First-principles data

[PBE+SOC] AlLa2As3 (space group P-6m2), in the unit cell of Y2AlAs3: calculated band gap = 0.0 eV
[GW (G0W0@PBE)] cubic potassium tetrahydroborate (space group F-43m), uniaxially strained by -1% along [110]: calculated band gap = 9.4 eV
[DFT (PBEsol)] ZrTi6N7 (space group C2/m), +0.8% biaxial strain in the (001) plane: calculated band gap = 0.0 eV
[HSE06@PBE] ordered Si0.75Ge0.25O2 (space group P4/mmm): calculated band gap = 2.3 eV
[revTPSS] delafossite CoPdO2: calculated band gap = 0.0 eV [expt.: band gap 0 eV (a metal, no gap)]
[DFT (PBE)] ordered Pb3Hg0.5Zn0.5S4 (space group P2/m): calculated band gap = 1.0 eV
[GLLB-SC] InGa4YN6 (space group P3m1), -1.5% biaxial strain in the (0001) plane: calculated band gap = 1.7 eV
[r2SCAN meta-GGA] FeB-type manganese monoboride, at a pressure of 4.5 GPa: calculated band gap = 0.0 eV [expt.: MnB (Pnma) at ambient pressure: band gap 0 eV (a metal, no gap)]
[PBE0@PBE] SnGe2O6 (space group C2), +1% isotropic strain within the (010) plane: calculated band gap = 5.1 eV
[DFT (PBEsol)] HfTiSe2Te2, sheet, +0.5% uniaxial strain along a shortest lattice vector: calculated band gap = 0.0 eV
[HSE06@PBE] ordered Ca0.5Sr0.5SnO3 (space group Fm-3m): calculated band gap = 3.3 eV
[DFT-LDA] TiSn3S5Se3 (space group P3m1), -1.2% uniaxial strain along [1-100] (remark: doubtful: the gap is so narrow that the bands may be crossed or inverted): calculated band gap = 0.1 eV
[GW (G0W0@PBE)] Hf2SnGeO8 (space group Cm): calculated band gap = 4.4 eV
[DFT (PBE)] SnSi2O6 (space group C2), uniaxially strained by -1.5% along [100], zero transverse strain: calculated band gap = 3.3 eV
[vdW-DF-cx] AuHgPb8 (space group C222), -3% biaxial strain in the (010) plane: calculated band gap = 0.0 eV
[PBE+D3(BJ)] GePbCSn (space group P-4m2), -2.4% isotropic strain within the (001) plane: calculated band gap = 0.0 eV